Computed values

formula & space group & case & method & computed energy gap [eV] & experiment \\
\hline
tetragonal MgCu$_{2}$ZnAs$_{2}$ & P4mm & - & HSE06 hybrid DFT & 0.00 & - \\
orthorhombic Ni$_{2}$SnP & Pnma & - & r2SCAN meta-GGA & 0.00 & - \\
rhombohedral Cs$_{5}$Pb$_{3}$F$_{15}$ & R3m & start: HSE06 & GW (G0W0 from HSE06) & 4.74 & - \\
orthorhombic Cs$_{2}$HfO$_{3}$ & Cmcm & - & HSE06 hybrid DFT & 4.61 & - \\
triclinic Rb$_{2}$BiAuO$_{4}$ & P$\bar{1}$ & - & r2SCAN meta-GGA & 2.10 & - \\
Hf2Nb3Co5 & R-3m & - & r2SCAN meta-GGA & 0.00 & - \\
Tl2O & R-3m & - & HSE06 hybrid DFT & 0.76 & - \\
tetragonal YAgOSe & P4/nmm & - & HSE06 hybrid DFT & 2.01 & - \\
orthorhombic Y$_{3}$SbTe$_{2}$Cl$_{2}$ & Cmmm & - & DD-r²SCANH with spin-orbit coupling & 1.10 & - \\
rhombohedral AgIrO$_{2}$ & R$\bar{3}$m & - & r2SCAN meta-GGA & 0.69 & - \\
double perovskite La2NiRuO6 & - & - & HSE06 hybrid DFT & 1.75 & - \\
Na2MnGe2Se6 & I4/mcm & - & r²SCAN+rVV10 & 1.57 & optical gap = 1.93 eV (an indirect gap, at an unstated temperature, by UV-vis-NIR spectroscopy) \\
Ba2Mg3CdSb4 & C222 & - & HSE06 hybrid DFT & 0.62 & - \\
monoclinic Co$_{3}$Fe$_{6}$Ge$_{3}$O$_{16}$ & Cm & - & r²SCAN+U & 0.84 & - \\
monoclinic La$_{6}$N$_{2}$TeI$_{2}$ & C2/m & - & r²SCAN+rVV10 & 0.00 & - \\
hexagonal CaHg$_{2}$F$_{6}$ & P$\bar{6}$2m & start: r²SCAN & GW (G0W0 from r²SCAN) & 4.35 & - \\
RbAlO2 & Fd-3m & - & HSE06 hybrid DFT & 5.09 & - \\
monoclinic BaAg$_{2}$CdSb$_{2}$ & P2$_{1}$/m & - & r²SCAN+rVV10 & 0.00 & - \\
tetragonal Fe$_{7}$RhN & P4/mmm & - & r2SCAN meta-GGA & 0.00 & - \\
monoclinic arsenic(III) selenide & C2/m & - & HSE06 hybrid DFT & 1.05 & As2Se3 (amorphous): optical gap = 1.76 eV (298 K, Tauc gap) \\
orthorhombic TiRhP & Pnma & - & HSE06 hybrid DFT & 0.00 & - \\
tetragonal BaHfN$_{2}$ & P4/nmm & start: r²SCAN & GW (G0W0 from r²SCAN) & 2.57 & band gap = 2.17 eV (polycrystal, optical absorption edge) \\
monoclinic Pb(AsF$_{6}$)F & C2/m & - & r²SCAN+rVV10 & 3.55 & - \\
monoclinic CoCr$_{2}$Se$_{4}$ & C2/m & - & HSE06 hybrid DFT & 1.31 & - \\
cubic Na$_{3}$NbS$_{4}$ & P$\bar{4}$3m & - & HSE06 hybrid DFT & 3.85 & - \\
triclinic (C$_{2}$N$_{4}$Cl$_{2}$)(Cl$_{2}$) & P$\bar{1}$ & - & rev-vdW-DF2 & 1.19 & - \\
trigonal tin(II) chloride & P31m & - & optB86b-vdW & 2.33 & SnCl2 (Pnma): band gap = 3.9 eV \\
monoclinic LiNiFe$_{4}$O$_{8}$ & C2/m & - & r²SCAN+U & 0.46 & - \\
trigonal Rb$_{3}$ScV$_{2}$O$_{8}$ & P$\bar{3}$m1 & - & HSE06 hybrid DFT & 4.72 & - \\
orthorhombic KSb$_{2}$Cl$_{7}$ & Ima2 & - & HSE06 hybrid DFT & 4.23 & - \\
γ-Ag2WO4 & Fd-3m & - & HSE06 hybrid DFT & 3.36 & band gap = 3.21 eV (powder, diffuse reflectance) \\
Ba2TiVO6 & I4mm & - & r²SCAN+U & 0.98 & - \\